Calculated properties

With PET-MAD-S 1.6 (machine-learned potential), we obtain for Ge2SiC (Pmm2) (+2% uniaxial strain along [010], other dimensions held) (remark: doubtful: it relaxed to a cell whose proportions differ from the given one's by over 8%) a lowest optical phonon at the zone centre (negative if imaginary) of 144.9 cm⁻¹.

Calculations on CuPt-ordered InGaP2 (R3m) (+0.5% uniaxial strain along [0001]) with GLLB-SC yield a hole mass (harmonic mean over directions) of 0.218 m_e.

Calculations on Pt2Si3 (P63/mmc) with PET-OMAD-S (machine-learned potential) yield a formation energy of -0.58 eV per atom.

With PBE, we obtain for the yttrium gallium nitride YGa2N3 (P-3m1) a volume of 11.4 Å³ per atom.

With PBE, we obtain for the scandium gallium aluminum nitride ScGaAlN3 (P3m1) a formation energy of -0.98 eV per atom.

With PET-OMat-S (machine-learned potential), we obtain for the cobalt ruthenium silicide CoRuSi2 (P4/mmm) a lowest optical phonon at the zone centre (negative if imaginary) of 120.2 cm⁻¹.

With PBEsol, we obtain for the calcium titanium tin oxide Ca2TiSnO6 (P4/mmm) (under an applied pressure of 3 GPa) a theoretical smallest direct gap of 2.499 eV.

Calculations on the yttrium lutetium gallium oxide YLuGa2O6 (I-42m) with MACE-MPA-0+D3(BJ) (machine-learned potential) yield a volume of 10.9 Å³ per atom.

With PBEsol, we obtain for a sheet of tin selenide SnSe2 an electron affinity of 5.24 eV.

With PBEsol, we obtain for rutile VO2 (+2.4% biaxial strain parallel to (110), zero out-of-plane strain) (remark: doubtful) an energy relative to the unstrained cell of 21.16 meV/atom.

Calculations on BeZrCTe (R3m) with LDA (remark: doubtful: it includes the strain energy of another functional's geometry) yield a formation energy of 0.29 eV per atom.

With r²SCAN+rVV10, we obtain for rocksalt InN an energy relative to the wurtzite structure of 138.6 meV/atom.

Calculations on the titanium nitride TiN with PBE yield a density of states within about 0.2 eV of the Fermi level of 0.421 states/eV per atom, a mean Fermi velocity of 7.060 10⁵ m/s, a shear modulus (Hill average) of 188.0 GPa, a Young's modulus (Hill average) of 460.6 GPa, an elastic constant C11 of 578.4 GPa and an elastic constant C12 of 128.9 GPa. Measurements on TiN (Fm-3m) find a shear modulus of 192 GPa (cubic), a Young's modulus of 440 GPa, a C11 of 625 GPa (cubic) and a C12 of 165 GPa (cubic).

Calculations on orthorhombic tridymite (SiO2) (C222_1) with PBE yield a shear modulus (Hill average) of 27.22 GPa and a Young's modulus (Hill average) of 58.60 GPa. When SiO2 (amorphous) is measured, the shear modulus is 31.5 GPa (fused silica fibre). When SiO2 (amorphous, vitreous silica) is measured, the Young's modulus is 72 GPa.

Calculations on PtNiGe (Pm) (+0.8% biaxial strain in the (010) plane) with PET-OMat-S (machine-learned potential) yield a volume of 14.4 Å³ per atom.

With LDA, we obtain for B31 NiSi a density of states within about 0.2 eV of the Fermi level of 0.289 states/eV per atom.

With HSE06@PBE, we obtain for ordered In1.5Al0.5O3 (R3) a theoretical band gap of 3.06 eV.

Calculations on MnB2ZrO6 (R-3) with PBE yield a density of 4.126 g/cm³, a mean distance to the nearest neighbour of 1.546 Å, a lattice constant a of 4.855 Å, a lattice constant c of 15.60 Å and a mean distance from the Mn site to its 6 nearest neighbours of 2.232 Å.

Calculations on the niobium tungsten sulfide NbWS4 (P-6m2) (+1% biaxial strain parallel to (0001)) with LDA+SOC yield a density of states within about 0.2 eV of the Fermi level of 0.436 states/eV per atom.

With PBE+D3, we obtain for a sheet of cadmium bromide CdBr2 an electron affinity of 4.09 eV.

With HSE06, we obtain for Cd3SeTe2 (P3m1) a theoretical smallest direct gap of 1.181 eV.

Calculations on the yttrium scandium indium nitride YScInN3 (P3m1) ([11-20], [0001] shear strain component = +1.2%) with LDA (remark: doubtful) yield an electron effective mass of 0.47 electron masses.

With rev-vdW-DF2, we obtain for C (Fd-3m) an energy relative to the P63/mmc structure of 42.54 meV/atom.

Calculations on LiSrLaHf3O9 (P3m1) with PW91 yield a theoretical smallest direct gap of 3.530 eV.

Calculations on TaWTe4 (P-6m2) (-3% biaxial strain in the (0001) plane, other dimensions held) with rev-vdW-DF2 yield a mean distance to the nearest neighbour of 2.751 Å, a shortest distance from W to its first shell of neighbours of 2.729 Å and a longest distance from W to its first shell of neighbours of 2.729 Å.

Calculations on TiSi3O8 (C2/m) with PBE yield a volume of 8.7 Å³ per atom.

Calculations on α-HFeO2 (ferromagnetically ordered) with PBE yield a volume of 8.7 Å³ per atom. Experiment gives HFeO2 (Pnma) a volume of 8.63 Å³/atom (273 K, diffraction).

Calculations on a sheet of WRe2S6 with PBE yield an electron affinity of 4.29 eV.

With rev-vdW-DF2, we obtain for PtMoSe2Te2 (Pm) a density of states within about 0.2 eV of the Fermi level of 0.681 states/eV per atom.

With PBEsol, we obtain for Sr3VO4 (Pm-3m) a magnetic moment of 0.00 μB per atom.

With PBE, we obtain for a sheet of HfSnSeS3 (uniaxially strained in-plane by -1.6%, normal to a shortest lattice vector) (remark: doubtful: the gap is so narrow that the bands may be inverted) an electron effective mass of 0.32 electron masses.

With PET-OMat-S (machine-learned potential), we obtain for intermetallic MoIr9 (P-6m2) a shear modulus (Hill average) of 131.6 GPa, a Young's modulus (Hill average) of 347.2 GPa, an elastic constant C11 of 550.3 GPa, an elastic constant C12 of 206.9 GPa, an elastic constant C13 of 200.7 GPa and an elastic constant C33 of 570.5 GPa.